Simulation summary

compound & symmetry & system & experiment & method & result \\
\hline
IGZO (InGaZnO4) & R3m & -3% uniaxial strain along [0001] & unstrained InGaZnO4 (R-3m): band gap 3.27 eV (powder, optical gap) & PBE0 & theoretical lowest direct band-gap energy E_dir 3.963 eV \\
InAlAsP & Pmm2 & -1% biaxial strain in the (001) plane & - & PBEsol & directional harmonic mean hole mass ⟨1/mh*⟩⁻¹ 0.181 m_e; elastic strain energy 1.616 meV per atom; average in-plane normal stress (+ tensile, − compressive) -1.013 GPa \\
IrPt3Al4 & Pm & - & - & PBEsol & average DOS within approximately ±0.2 eV of the Fermi level 0.327 states/eV per atom \\
AgCuGa & R3m & - & - & PBE & formation energy 0.02 eV atom⁻¹ \\
Sc5InAlN7 & Cm & -2.4% biaxial strain in the (001) plane & - & PET-OMat-S (machine-learned potential) & average volume per atom 10.9 Å³/atom \\
cubic PbHfO3 & Pm-3m & - & PbHfO3 (perovskite, Pbam): band gap 3.4 eV (optical measurement) & AM05 & theoretical lowest direct band-gap energy E_dir 2.417 eV \\
K2CuGaH6 & Fm-3m & at 3 GPa & - & PBE+D3(BJ) & average volume per atom 10.2 Å³/atom \\
CuBiPCl & Pmn21 & - & - & PBEsol & theoretical lowest direct band-gap energy E_dir 0.829 eV \\
CuZnW2O8 & P2 & - & - & PBEsol & average nearest-neighbor distance at the 6-coordinate Cu site 2.066 Å \\
B27 titanium monosilicide & - & - & - & AM05 & average volume per atom 14.5 Å³/atom \\
TaCoTi & P3m1 & - & - & AM05 & magnetic moment 0.17 Bohr magnetons per atom \\
CsSnClIBr & P4/mmm & +2.4% uniaxial strain along [100] & - & r2SCAN & electron effective mass 0.11 m_e \\